DFT results

[RPBE] La4FeSb2Se10 [Pbcm]: mean atomic volume = 26.6 Å3/atom [lab value: volume 25.19 Å³/atom (293 K, diffraction)]
[revPBE+D3] magnesiochromite (magnesium chromite): mean atomic volume = 10.4 Å3/atom [lab value: volume 10.32 Å³/atom (293 K, diffraction)]
[HSEsol] FeB-type zirconium monosilicide: mean atomic volume = 17.2 Å3/atom [lab value: volume 17.41 Å³/atom (diffraction)]
[r2SCAN-L] trigonal Ba1 Cu2 Ge1 S4 [P3121]: mean atomic volume = 21.7 Å3/atom [lab value: Ba1 Cu2 Ge1 S4 (P31): volume 21.65 Å³/atom (diffraction)]
[vdW-DF-cx] cubic EuTiO3 (europium titanate) [Pm-3m]: mean atomic volume = 11.7 Å3/atom [lab value: volume 11.91 Å³/atom (diffraction)]
[B3LYP] paramelaconite (Cu4O3): mean atomic volume = 12.4 Å3/atom [lab value: volume 12.09 Å³/atom (diffraction)]
[PBE0] siderite (iron carbonate) [R-3c]: mean atomic volume = 9.8 Å3/atom [lab value: volume 9.75 Å³/atom (diffraction)]
[optB86b-vdW] Ba2BiInS5 [Cmc21]: mean atomic volume = 27.0 Å3/atom [lab value: volume 27.36 Å³/atom (293 K, diffraction)]
[r2SCAN+rVV10] C15 ZrMo2 [Fd-3m]: mean atomic volume = 18.1 Å3/atom [lab value: volume 18.20 Å³/atom (diffraction)]
[revPBE] rock-salt calcium oxide [Fm-3m]: mean atomic volume = 14.5 Å3/atom [lab value: volume 13.97 Å³/atom (293 K, diffraction)]
[DFT-PBE] cubic Ge1 Ru2 Ti1 [Fm-3m]: mean atomic volume = 14.1 Å3/atom
[r2SCAN0] monoclinic Br1 Fe1 O5 Te2 [P21/c]: mean atomic volume = 16.9 Å3/atom [lab value: volume 16.67 Å³/atom (291 K, diffraction)]
[MS2] Na7Co2O6 [C2/c]: mean atomic volume = 14.0 Å3/atom [lab value: volume 14.47 Å³/atom (diffraction)]
[hybrid DFT (HSE06)] orthorhombic K4 Nb2 S11 [Pca21]: mean atomic volume = 27.2 Å3/atom [lab value: volume 25.87 Å³/atom (293 K, diffraction)]
[HSE06+D3] hexagonal Au2 Nb1 [P6/mmm]: mean atomic volume = 16.3 Å3/atom [lab value: volume 16.89 Å³/atom (diffraction)]
[r2SCAN+D3] rhombohedral In1 Na1 Se2 [R-3m]: mean atomic volume = 23.5 Å3/atom [lab value: volume 23.79 Å³/atom (diffraction)]
[LAK] monoclinic Mn3 S12 Sb4 Sm2 [C2/m]: mean atomic volume = 23.8 Å3/atom [lab value: volume 22.05 Å³/atom (293 K, diffraction)]
[r2SCAN0] LaB4 [P4/mbm]: mean atomic volume = 11.1 Å3/atom [lab value: volume 11.21 Å³/atom (diffraction)]
[r2SCAN-L] AlBr3 [P21/c]: mean atomic volume = 34.3 Å3/atom [lab value: volume 33.86 Å³/atom (diffraction)]
[rev-vdW-DF2] CaC2-type lutetium dicarbide [I4/mmm]: mean atomic volume = 12.6 Å3/atom
[r2SCAN+rVV10] AlB2-type LuB2 [P6/mmm]: mean atomic volume = 11.0 Å3/atom [lab value: volume 11.26 Å³/atom (diffraction)]
[revPBE+D3] Na3MoO4Cl [P4/nmm] (remark: D3 may have made this false): mean atomic volume = 16.6 Å3/atom [lab value: volume 16.66 Å³/atom (296 K, diffraction)]
[OFR2] cubic NaI (sodium iodide) [Fm-3m]: mean atomic volume = 32.4 Å3/atom [lab value: volume 33.90 Å³/atom (diffraction)]
[PET-OMATPES (a learned potential that was trained on r2SCAN), at its own relaxed structure and not DFT's] B2 TiOs [Pm-3m]: mean atomic volume = 14.7 Å3/atom [lab value: volume 14.47 Å³/atom (diffraction)]
[PBE0] Ti3O5(OH)2 [C2/m]: mean atomic volume = 11.7 Å3/atom [lab value: volume 11.31 Å³/atom (300 K, diffraction)]
[BEEF-vdW] C14 ScFe2 [P63/mmc]: mean atomic volume = 14.5 Å3/atom [lab value: ScFe2 (Fd-3m): volume 14.53 Å³/atom (diffraction)]
[PBE0] rhombohedral Ir3 La1 [R-3m]: mean atomic volume = 18.3 Å3/atom
[DFT (r2SCAN)] half-Heusler DyNiSb: mean atomic volume = 20.9 Å3/atom [lab value: volume 20.92 Å³/atom (diffraction)]
[r2SCANh] green phase BaDy2CuO5: mean atomic volume = 13.6 Å3/atom [lab value: volume 13.73 Å³/atom (diffraction)]
[DFT-PBEsol] sursassite Mn2Al3Si3O11(OH)3: mean atomic volume = 9.1 Å3/atom [lab value: volume 9.33 Å³/atom (diffraction)]
[PBE0] tetragonal Co1 Zr2 [I4/mcm]: mean atomic volume = 19.4 Å3/atom [lab value: volume 18.62 Å³/atom (diffraction)]
[BLYP] pyrophanite (manganese titanate) [R-3]: mean atomic volume = 11.2 Å3/atom [lab value: volume 10.89 Å³/atom (diffraction)]